Simulation summary

* In3GaAsBi3 (R3m): r²SCAN average volume per atom 34.3 A^3/atom
* VMoS2Se2 (P-6m2): r²SCAN+rVV10 average volume per atom 19.1 A^3/atom
* zincblende ZnO: mBEEF average volume per atom 12.1 A^3/atom; vs lab value: ZnO (P63mc): volume = 11.90 Å³/atom (298 K, diffraction)
* PbHfO3 (R3m): PET-MAD-S 1.6+D3(BJ) (machine-learned potential) average volume per atom 14.2 A^3/atom; vs lab value: PbHfO3 (Pbam): volume = 14.12 Å³/atom (diffraction)
* Ti2GaGe3 (Amm2): AM05 average volume per atom 15.5 A^3/atom
* GeMo2SiSb2 (P-4m2): r²SCAN average volume per atom 17.9 A^3/atom
* Ga4TiO8 (C2/m): r²SCAN average volume per atom 11.2 A^3/atom
* SnGe4C (I-4m2), at 3 GPa: LDA average volume per atom 18.9 A^3/atom
* PbSc2RuO6 (R3): MACE-MPA-0 (machine-learned potential) average volume per atom 12.9 A^3/atom
* EuLaZnIn (Imm2): PET-OMat-S (machine-learned potential) average volume per atom 29.2 A^3/atom
* MoIr5Al4 (P4/mmm): PBEsol average volume per atom 13.6 A^3/atom
* Sr4Sc4In3Ga (I4mm), +2% [110] uniaxial strain: HSE06 average volume per atom 32.1 A^3/atom
* AgO2F6 (P-1), at 1 GPa: rVV10 average volume per atom 12.4 A^3/atom
* AlNbO4 (Cmmm), -1.5% uniaxial strain along [100]: HSE06 average volume per atom 10.1 A^3/atom
* anduoite (RuAs2), +1% [001] uniaxial strain: r²SCAN average volume per atom 17.0 A^3/atom; vs lab value: unstrained RuAs2 (Pnnm): volume = 16.61 Å³/atom (diffraction)
* ScZrIr2 (Fm-3m): PBEsol average volume per atom 16.9 A^3/atom
* NaAgLiRhH6 (P3m1): PBEsol average volume per atom 11.3 A^3/atom
* InGa4AlSb6 (P3m1): PBEsol average volume per atom 29.6 A^3/atom
* La6MnZnN2 (I4/mmm), ε_biax = +2.4% in the (110) plane: HSE06 (remark: doubtful) average volume per atom 26.3 A^3/atom
* Hg4SiGe3Te4 (P3m1): r²SCAN+rVV10 average volume per atom 26.8 A^3/atom
* Ba2NiPdO6 (P-3m1): PET-OMAD-S (machine-learned potential) average volume per atom 13.8 A^3/atom
* NaBa2AgBr6 (R3), at 1 GPa: PBEsol average volume per atom 31.4 A^3/atom
* Ta4NbMo2 (Cmmm): PBEsol average volume per atom 17.4 A^3/atom
* Sr2AuAs (R3m): LDA average volume per atom 30.2 A^3/atom
* CSe2 (Pa-3): rev-vdW-DF2 average volume per atom 29.9 A^3/atom
* FeCo (Amm2): PBEsol (remark: doubtful) average volume per atom 10.0 A^3/atom; vs lab value: FeCo (Pm-3m): volume = 11.66 Å³/atom (diffraction)
* HfSnO4 (I-4m2): PBEsol average volume per atom 13.9 A^3/atom
* CdPb4Te5 (I4/mmm): HSEsol average volume per atom 32.1 A^3/atom
* TaPtPd4 (P2/m): HSE06 average volume per atom 15.2 A^3/atom
* HfAlS (P4/nmm): r²SCAN average volume per atom 17.8 A^3/atom
* CdZnSn2Bi4 (I-4), at 4.5 GPa: r²SCAN average volume per atom 33.2 A^3/atom
* HfSn2 (Cmcm), -2.25% biaxial strain in the (001) plane: PBEsol average volume per atom 21.6 A^3/atom